As measured, Rb2CuVS4 (Fddd) has a = 5.448, b = 13.31, c = 23.431 Å (X-ray diffraction, on the paper's own axes). When orthorhombic Rb₂CuVS₄ [Fddd] is calculated with MS2, the a-axis lattice constant is 5.393 Å, the b-axis length is 13.447 Å and the c lattice constant is 23.591 Å. We ran DFT-r2SCAN on monoclinic Na₆Si₃OS₈ [P2₁/c] and found that its a-axis lattice constant is 6.807 Å, its c lattice constant is 17.518 Å and its unit cell parameter beta is 112.18 degrees. Experiment gives Cs2HgSe2 (Pbam) a = 8.185, b = 10.33, c = 4.711 Å (single crystal, 100 K, single-crystal X-ray diffraction, on the paper's own axes). We ran BLYP on Cs2HgSe2 [Pbam] and found that its a-axis lattice constant is 8.798 Å, its b-axis length is 10.881 Å and its c lattice constant is 5.030 Å. When IrSb3 (Im-3) is measured, a = 9.251 Å (skutterudite). When skutterudite iridium triantimonide is calculated with rev-vdW-DF2, the a-axis lattice constant is 9.359 Å. Experimentally, FeCO3 (R-3c) has a = 4.692, c = 15.38 Å (siderite, single crystal, X-ray diffraction). When siderite (ferrous carbonate) is calculated with B3LYP, the a-axis lattice constant is 4.725 Å and the c lattice constant is 15.621 Å. Experimentally, TlInSe2 (I4/mcm) has a = 8.084, c = 6.844 Å (TlSe type, 298 K, X-ray powder diffraction). When tetragonal thallium indium selenide [I4/mcm] is calculated with DFT-PBEsol, the a-axis lattice constant is 7.985 Å and the c lattice constant is 6.814 Å. When TaFe2 (P63/mmc) is measured, a = 4.827, c = 7.838 Å (C14, 298 K). When C14 Laves phase TaFe₂ is calculated with DFT-r2SCAN, the a-axis lattice constant is 4.863 Å and the c lattice constant is 7.907 Å. In the lab, Sn (Fd-3m) shows a = 6.489 Å (α, diamond, below 13 C). We ran r2SCAN+D4 on α-elemental tin [Fd3̄m] and found that its a-axis lattice constant is 6.543 Å. Experiment gives RbH (Fm-3m) a = 6.037 Å (rock salt, X-ray diffraction). We ran vdW-DF3-opt2 on rock-salt rubidium hydride and found that its a-axis lattice constant is 5.930 Å. Experiment gives GaV4S8 (F-43m) a = 9.661 Å (300 K, X-ray powder diffraction). When cubic GaV₄S₈ [F4̄3m] is calculated with DFT (LDA), the a-axis lattice constant is 9.419 Å. As measured, YAl2 (Fd-3m) has a = 7.86 Å (MgCu2 type (C15)). When C15 yttrium dialuminide is calculated with DFT-r2SCAN, the a-axis lattice constant is 7.852 Å. Experimentally, Mg2Pb (Fm-3m) has a = 6.836 Å (300 K). We ran r2SCAN+D4 on antifluorite dimagnesium plumbide and found that its a-axis lattice constant is 6.806 Å. In experiments on Cu2CdGeS4 (Pmn21), a = 7.702, b = 6.549, c = 6.293 Å (orthorhombic wurtzite-like, diffraction, on the paper's own axes). We ran B3LYP on wurtzite-stannite copper cadmium germanium sulfide [Pmn2₁] and found that its a-axis lattice constant is 7.856 Å, its b-axis length is 6.715 Å and its c lattice constant is 6.427 Å. Measurements on NaFeO2 (Pna21) find a = 5.672, b = 7.136, c = 5.377 Å (diffraction, on the paper's own axes). When orthorhombic sodium ferrite (NaFeO₂) [Pna2₁] is calculated with DFT-r2SCAN, the a-axis lattice constant is 5.666 Å, the b-axis length is 7.049 Å and the c lattice constant is 5.367 Å. Experiment gives BaCoF4 (Cmc21) a = 4.21 Å (on the paper's own axes). When orthorhombic BaCoF₄ [Cmc2₁] is calculated with HSE06+D3, the a-axis lattice constant is 4.167 Å, the b-axis length is 14.556 Å and the c lattice constant is 5.853 Å. In the lab, NbCr2 (Fd-3m) shows a = 6.986 Å (MgCu2 type). When C15 NbCr2 [Fd-3m] is calculated with DFT-PBEsol, the a-axis lattice constant is 6.872 Å.